crystal, space group, case, method, remark, result, observed
sodium uranate(V) (NaUO3), Pm-3m, -, LDA+U, -, isotropic shear modulus μ (Hill approximation) 60.14 GPa; E_Hill 159.0 GPa; C11 313.2 GPa; C12 66.53 GPa; C44 35.51 GPa; largest atomic spin magnetic moment 1.061 μ_B, "NaUO3 (Pnma): ordered moment 0.2 μB (for U, low-temperature neutron powder diffraction)"
Cs2Li2RhO4, Immm, +3% equibiaxial strain in (001), PBEsol, doubtful: two programs disagree under PBEsol, strain energy per atom 11.00 meV/atom, -
WNi4, I4/m, -3% equibiaxial strain in (110), r²SCAN, -, c-axis lattice parameter 3.412 angstrom; calculated density 12.57 g cm⁻³; mean NN distance 2.435 angstrom; shortest W–X distance (X in the first shell) 2.457 angstrom; longest W bond length in the first coordination shell 2.594 angstrom; strain perpendicular to the (110) plane 3.278 %, "unstrained WNi4 (body-centred tetragonal, I4/m): a = 5.73, c = 3.55 Å"
C8H4Cl2O2, C2/c, -, SevenNet-0+D3(BJ) (machine-learned potential), -, volume per atom 12.3 A^3/atom, -
Hf3Co6B3Si2Ge, Fmm2, -2.25% biaxial strain in the (001) plane, WC, -, electronic density of states near the Fermi level (within about 0.4 eV) 0.538 states/eV per atom, -
U2N3I3, Pm, -, rVV10, -, total magnetic moment per atom 0.03 μ_B/atom, -
Ti2MnFeIr2Al2, P-4m2, with the lattice vectors of Hf2MnFeIr2Al2, SCAN+rVV10, -, electronic density of states near the Fermi level (within about 0.2 eV) 0.594 states/eV per atom; spin polarization P close to the Fermi level -2.94 %; largest atomic spin magnetic moment 3.511 μ_B, -
CuAgAl2S3Te, Pm, -, HSE06, -, energy per atom referenced to the P1-ordered phase with 67% unlike pairs 74.37 meV/atom, -